{"formula": "V4CaO9", "sg": "P4/n, no. 85", "xc": "HSE06", "calculated bandgap [eV]": 3.98}
{"formula": "Pb2VO(AsO4)2", "sg": "P21/c", "xc": "HSE06", "calculated bandgap [eV]": 2.73}
{"formula": "Zr8Sn2Sb", "sg": "C2/m", "xc": "r2SCAN", "calculated bandgap [eV]": 0.00}
{"formula": "C12H12BrNO5", "sg": "P2_1, no. 4", "xc": "r²SCAN+rVV10", "calculated bandgap [eV]": 2.45}
{"formula": "InK6F12", "sg": "R-3, no. 148", "xc": "r2SCAN", "calculated bandgap [eV]": 1.71}
{"formula": "SrZnO2", "sg": "Pna21", "xc": "r2SCAN", "calculated bandgap [eV]": 2.50, "measured": "SrZnO2 (Pnma): band gap 3.95 eV (nanostructure, optical absorption edge)"}
{"formula": "Cd3(CO3)(SeO3)(OH)2", "sg": "Pnma, no. 62", "xc": "r²SCAN+rVV10", "calculated bandgap [eV]": 3.72}
{"formula": "Cr4Gd4O11", "sg": "P1, no. 1", "xc": "HSE06", "calculated bandgap [eV]": 2.61}
{"formula": "IrFeCuO6", "sg": "P-31c, no. 163", "xc": "r²SCAN+U", "calculated bandgap [eV]": 0.00}
{"formula": "Ta2Sm4Na2K2O13", "sg": "C2/c, no. 15", "xc": "HSE06", "remark": "4f levels left out", "calculated bandgap [eV]": 5.57}
{"formula": "UPuCl6", "sg": "R-3", "xc": "HSE06", "calculated bandgap [eV]": 1.66}
{"formula": "Am2KCs2Si4O14", "sg": "Cmmm, no. 65", "xc": "r2SCAN", "calculated bandgap [eV]": 0.00}